Calculated properties

crystal	symmetry	system	expt.	theory	remark	result
(100)-oriented Ni3Ta7O20 surface	Cmmm	-	-	r²SCAN	-	surface energy per unit area 0.79 J m⁻²
TaNi5Be2	P4/mmm	-	-	r²SCAN	-	elastic shear modulus 94 GPa; Young's modulus 246 GPa
(112)-oriented Au4Al3 surface	I4/mmm	-	-	r²SCAN	-	surface energy per unit area 0.84 J m⁻²
K3Rh9In3Sn8	R-3m	-	-	r2SCAN+rVV10	-	elastic shear modulus 23 GPa; Young's modulus 58 GPa
palladium cobaltate (CoPdO2)	P63/mmc	-	-	r2SCAN+U	-	volume per atom 10.3 A^3/atom
ScSb4Te2	R-3m	-	-	r2SCAN+D4	-	E_f -0.50 eV atom⁻¹
MgCd7Zn24Te31S	R3m	-	-	HSEsol	-	net spin moment 0.00 Bohr magnetons per atom
Sr5Bi2Te2	Cmce	-	-	r2SCAN+rVV10	-	mass density 5.60 g cm⁻³; E_hull (compound itself excluded from the hull) 47 meV per atom; cohesive energy 3.70 eV atom⁻¹
Sr2Ca3C3P2	Pnma	-	-	r²SCAN	-	mass density 3.20 g cm⁻³; E_hull (compound itself excluded from the hull) 31 meV per atom; cohesive energy 4.71 eV atom⁻¹
Ru2Ta3O10	P42/mnm	-	-	r2SCANh	-	computed energy gap 0.91 eV
LiAl2O2N	Pmc21	-	-	r2SCAN+rVV10	-	volume per atom 10.1 A^3/atom
MgTe2O5	Pbcn	-	volume 14.44 Å³/atom (295 K, diffraction)	r2SCAN+rVV10	-	volume per atom 14.3 A^3/atom
PbNi3O4	P4/nmm	-	-	r2SCAN+U	-	volume per atom 13.1 A^3/atom
RbTa3Mo6Si18N36	Amm2	-	-	r²SCAN	-	mass density 4.42 g cm⁻³; E_hull (compound itself excluded from the hull) 5 meV per atom; cohesive energy 6.07 eV atom⁻¹
La5RhTe4	C2/m	-	-	a learned potential, on slabs that it relaxed and DFT didn't	-	⟨γ⟩_Wulff (MLIP-relaxed slabs, not DFT-relaxed) 0.59 J m⁻²; area fraction of the dominant facet family in the Wulff shape (MLIP-relaxed slabs, no DFT relaxation) 59 %; flatness of the Wulff construction from slabs optimized with a machine-learned interatomic potential and not with DFT 1.25; Wulff shape elongation (MLIP-relaxed slabs, no DFT relaxation) 1.04; equilibrium morphology sphericity (slabs optimised by ML potential, not by DFT) 0.81
YZr2N3	P4/nmm	-	-	r²SCAN	-	volume per atom 12.8 A^3/atom
MnRu2Ga3	P4/nmm	-	-	r²SCAN	-	volume per atom 13.7 A^3/atom
AgVMoTeO8	P-1	-	-	HSE06	-	computed minimum direct band gap 3.53 eV
Tl2Ge2O5	C2	(001) surface	-	r²SCAN	-	surface energy per unit area 0.12 J m⁻²
(101)-oriented NaWS3 surface	P-1	-	-	r2SCAN+rVV10	-	surface energy per unit area 0.34 J m⁻²
(32-1)-oriented Ag2Mg7SnTe10 surface	P2	-	-	r2SCAN+rVV10	may be polar	surface energy per unit area 0.46 J m⁻²
(111)-oriented Sr3IrO6 surface	P21/c	-	-	r²SCAN	-	ionization potential (IP) 4.39 eV
GaSn3	I-42d	-	-	r2SCAN+rVV10	-	volume per atom 25.5 A^3/atom
CaSmPt2	Amm2	(001) surface	-	RPA, on RPBE's structures	-	E_ads(H) from the RPA -0.44 eV; CO adsorption energy E_ads calculated within the random-phase approximation (RPA) -0.81 eV; ΔE_H* − ΔE_CO* at the RPA level 0.38 eV
BaAgMnAlS4	I-4	elements: metals	-	HSE06	-	minimum anti-site pair energy 0.33 eV
Ca4Ni11FeO16	P1	-	-	r2SCAN+U	-	mass density 5.69 g cm⁻³; E_hull (compound itself excluded from the hull) 53 meV per atom
BiS3Cl3	P-3	-	-	HSE06	-	computed energy gap 2.72 eV
Li6TaSb17O48	P1	-	-	HSE06	-	E_f -1.57 eV atom⁻¹
K2VSeO5F	P21/c	-	-	r²SCAN	-	elastic shear modulus 8 GPa; Young's modulus 21 GPa
Ag7Nb8O24	Pm	-	-	r²SCAN	the magnetic order is undecided	largest atom-resolved magnetic moment 0.37 μB; μ_0M_s 0.02 T; unsigned degree of spin polarisation at E_F 81 %; energy of the lowest non-ferromagnetic order relative to the ferromagnetic state -1 meV per magnetic atom
Na3AgO	Pm-3m	-	-	the study of doping limits (r2SCAN, against HSE06's band edges)	-	p-type Fermi-level pinning energy above the valence-band maximum 0.97 eV
AgPt2O6	P42/mnm	-	-	r²SCAN	-	mass density 9.77 g cm⁻³; E_hull (compound itself excluded from the hull) 136 meV per atom; cohesive energy 3.81 eV atom⁻¹; DOS at E_F 0.69 per eV per atom